* CsCl-type AgLi (Pm3̄m, no. 221): DFT-PBE (remark: doubtful) mean Fermi speed 8.762 10⁵ m/s
* RuTiBa₂O₆ (P4/mmm, no. 123), -0.5% (001) biaxial strain: PET-OMat-S (machine-learned potential) atomic volume 13.1 A^3/atom
* VNbTi₂O₈ (Immm, no. 71): SCAN (remark: doubtful: it includes the strain energy of another functional's geometry) ΔHf -3.08 eV per atom
* SnGe₂ (I4/mmm, no. 139): rSCAN (remark: doubtful: it includes the strain energy of another functional's geometry) energy relative to the P3m1 phase 384.6 meV per atom
* AlInO₃ (I4/mcm, no. 140): DFT-PBE lowest zone-center optical phonon frequency (negative if imaginary) -262.0 1/cm
* Sn2GeSe3 (P-3m1): DFT-PBE length of lattice vector a 4.190 angstrom, cell length c 10.29 angstrom, ρ_calc 5.805 g/cm3, average nearest-neighbor distance 2.944 angstrom, shortest Ge–neighbor distance in the first coordination shell 2.878 angstrom, distance from germanium to the furthest atom in its first coordination sphere 2.878 angstrom
* VGaC₂ (P3m1, no. 156), -1% (0001) biaxial strain: DFT-PBEsol E_strain 2.191 meV per atom, avg. in-plane stress (+ = tension) -2.947 GPa
* ScCo4Si (P-6m2): DFT-r2SCAN (remark: doubtful: it includes the strain energy of another functional's geometry) ΔHf -0.32 eV per atom
* CdCl₂ (R3̄m, no. 166): PBE0@PBE calculated lowest direct bandgap 5.681 eV; vs measured: band gap = 6.4 eV (single crystal, near-normal-incidence reflectance)
* ZnAl2ZrN4 (Pm), at 3 GPa: DFT-PBEsol distance from zinc to the furthest atom in its first coordination sphere 2.022 angstrom, volume change -1.677 %
* WSeS (P-3m1): HSE06@PBE calculated Eg 1.31 eV; vs measured: WSeS (P3m1): optical gap = 1.9 eV (film, 1 layer, 0 K, photoluminescence)
* YAg₂Te₂F (Cmmm, no. 65): PET-MAD-S 1.6 (machine-learned potential) lowest zone-center optical phonon frequency (negative if imaginary) -82.92 1/cm